Computed values

Task: estimate the PET-OMAD-S (machine-learned potential) result for Ga5AlP3As3 (P3m1).
Answer: lowest optical phonon at the zone centre (negative if imaginary) 39.51 cm⁻¹

Q: What does PET-OMat-S (machine-learned potential) give for Eu2CdAsSb (Cmc21)?
A: The bulk modulus is 38 GPa.

Q: What does PBEsol+DMFT give for Sr2CoGe (R3m) (uniaxial [0001] strain of +2%)?
A: The calculated band gap is 0.00 eV.

Q: What does MACE-MPA-0 (machine-learned potential) give for ScMo5 (C2/m)?
A: The formation energy is 0.01 eV/atom.

Q: What does HSE06 give for Ba2BiH (P4/nmm)?
A: The calculated smallest direct gap is 1.158 eV, the shear modulus (Hill average) is 20.68 GPa, the Young's modulus (Hill average) is 50.29 GPa, the elastic constant C11 is 55.96 GPa, the elastic constant C12 is 17.62 GPa and the elastic constant C13 is 11.32 GPa.

In experiments on unstrained SrGaSiH (P3m1), the volume is 19.00 Å³/atom (diffraction).
Q: What does r2SCAN give for SrGaSiH (P3m1) ((10-10)-plane biaxial strain: -1.2%)?
A: The volume is 18.4 Å³/atom.

Task: estimate the PBEsol result for CrFe2Ru (I4/mmm) (remark: doubtful).
Answer: magnetic moment 0.31 μB/atom

Q: What does HSE06+D3(BJ) give for Zr2NbSnS8 (P2/m) (remark: without LO-TO splitting)?
A: The highest zone-center phonon is 376 cm-1.

Task: estimate the PBEsol result for Sn5C4O (R-3m).
Answer: bulk modulus 138 GPa

Task: estimate the PBEsol result for GdZn2SiGe (I4mm).
Answer: magnetic moment 1.39 μB/atom

Task: estimate the LMBJ result for Sr2AuAsO6 (C2/m) ((010)-plane biaxial strain: -0.75%).
Answer: electron effective mass 2.55 m_e

Q: What does PBEsol give for Y6ScGaN8 (P2/m)?
A: The formation energy is -1.63 eV/atom.

Q: What does MACE-MPA-0 (machine-learned potential) give for TiMoPd4 (C2/m) (remark: without LO-TO splitting)?
A: The highest zone-center phonon is 191 cm-1.

Task: estimate the PET-OMat-S (machine-learned potential) result for CuBeSe2 (I-42d) (+1% uniaxial strain along [110]).
Answer: energy relative to the unstrained cell 0.322 meV/atom and uniaxial stress, positive in tension 0.571 GPa

Q: What does SevenNet-l3i5 (machine-learned potential) give for Ni3Sn-type Ti3In (uniaxial [1-100] strain of -1%)?
A: The energy relative to the unstrained cell is 0.232 meV/atom and the uniaxial stress, positive in tension is -0.424 GPa.

Task: estimate the r2SCAN result for a sheet of Sb2S3 (+1.6% uniaxial strain along a shortest lattice vector, other dimensions held).
Answer: ionization potential 5.72 eV

Task: estimate the LDA result for C8H7BrO2Ru (P-1).
Answer: electron effective mass 2.29 m_e

Q: What does r2SCAN+rVV10 give for Ge2HfCl7F (Cm) (remark: doubtful)?
A: The electron effective mass is 0.67 m_e.

Q: What does LDA give for MnFePt4Ga2 (P4/mmm)?
A: The lowest optical phonon at the zone centre (negative if imaginary) is 65.49 cm⁻¹.

Task: estimate the r2SCAN+D3(BJ)-ATM result for C8H26Al2N4 (P-1).
Answer: volume 8.3 Å³/atom

Task: estimate the r2SCAN+D3(BJ) result for Zr2NbReS8 (Imm2).
Answer: volume 20.3 Å³/atom

Q: What does optB88-vdW give for Ti2PtAl3 (Cmmm) (under +4.5% shear between [100] and [010])?
A: The calculated band gap is 0.00 eV.

Task: estimate the PET-OMat-S (machine-learned potential) result for Ti2Al3 (I4/mmm).
Answer: formation energy -0.33 eV/atom

Q: What does PBEsol give for La2Mn17 (R-3m) (remark: doubtful)?
A: The density is 8.202 g/cm³, the mean distance to the nearest neighbour is 2.400 Å, the lattice constant a is 8.610 Å, the lattice constant c is 11.46 Å and the mean distance from the Mn site to its first shell of neighbours is 2.501 Å.

Task: estimate the PBEsol result for Zr2S (P63/mmc).
Answer: density of states within about 0.2 eV of the Fermi level 0.435 states/eV per atom

Task: estimate the PBEsol result for TiIrCoCu (Pmmm).
Answer: magnetic moment 0.16 μB/atom

Task: estimate the PBEsol result for C8H28F10N4O2Ti2 (P21/c) (at 2.5 GPa) (remark: not the ground state).
Answer: magnetic moment 0.04 μB/atom

Q: What does TM give for TlBiF6 (R-3)?
A: The electron effective mass is 1.46 m_e.

Task: estimate the HSE12s result for Na2Te5 (C2/m).
Answer: calculated band gap 0.45 eV

Task: estimate the v2-sregTM result for ScAg3As2O8 (C2/m) ((100)-plane biaxial strain: +2.4%).
Answer: electron effective mass 0.39 m_e

Q: What does MS-PBEl give for TaZrCoSi2 (C2/m) (lattice fixed to that of HfZrCoSi2)?
A: The density of states within about 0.2 eV of the Fermi level is 0.483 states/eV per atom.

Task: estimate the r2SCAN result for PdSe2 (Pnnm) (on the lattice of NiSe2).
Answer: mean distance to the nearest neighbour 2.379 Å and mean distance from the Pd site to its 6 nearest neighbours 2.477 Å